First-principles data

Q: What does HSE06 give for dilithium manganese silicate (Li2MnSiO4) (space group Pc)?
A: The computed least direct gap is 4.85 eV, the density is 3.13 g/cm³ and the energy above competing phases is 6 meV/atom.

Q: What does r²SCAN+DMFT at 600 K with a fixed double counting give for Y2CrNiSi4 (space group Pmmn) (double counting: fixed, bands: r2scan, kelvin: 600)?
A: The magnetic ions' share of the states at the poorer edge of the gap by DMFT, taken as 0 if there is no gap or a wide band sets it is 0.00 %.

Q: What does r²SCAN+rVV10 give for Zr3O7 (space group C2/m)?
A: The net magnetic moment is 0.00 μB/atom.

Task: estimate the r²SCAN+rVV10 result for PdCd (space group P4/mmm).
Answer: volume 16.6 Å³/atom
In the lab, PdCd (P4/mmm) shows a volume of 16.64 Å³/atom (diffraction).

Task: estimate the r²SCAN result for IrRu3 (space group P63/mmc).
Answer: formation energy -0.01 eV/atom

Q: What does r²SCAN give for Ru2ZrO6 (space group Pmn21)?
A: The volume is 11.2 Å³/atom.

Task: estimate the r²SCAN+U result for InCoBaO4 (space group P21/c).
Answer: formation energy -1.97 eV/atom

Task: estimate the r²SCAN+rVV10 result for SbAsTe2Se (space group C2/m).
Answer: formation energy -0.12 eV/atom

Q: What does r²SCAN give for RuCrBa2O6 (space group R-3m)?
A: The net magnetic moment is 0.00 μB/atom.

Q: What does r²SCAN give for PtNi8 (space group I4/mmm)?
A: The bulk modulus is 224 GPa.

Task: estimate the HSE06 result for TaMnBa2O6 (space group I4/mmm).
Answer: computed band gap 2.72 eV

Q: What does r²SCAN give for BaVSe4 (space group P31c)?
A: The volume is 26.3 Å³/atom.

Task: estimate the r²SCAN+U result for FeMnO3 (space group Cc).
Answer: shear modulus 75 GPa and Young's modulus 199 GPa

Q: What does PBEsol+DMFT at 600 K with a fixed double counting give for Ni2Y5CaN6 (space group P4mm) (double counting: fixed, bands: pbesol, kelvin: 600)?
A: The magnetic ions' share of the states at the poorer edge of the gap by DMFT, taken as 0 if there is no gap or a wide band sets it is 0.00 %.

Task: estimate the r²SCAN result for AuMn (space group P4/mmm).
Answer: net magnetic moment 0.00 μB/atom

Q: What does HSE06 give for CoK2O3 (space group Cmcm)?
A: The computed band gap is 2.37 eV.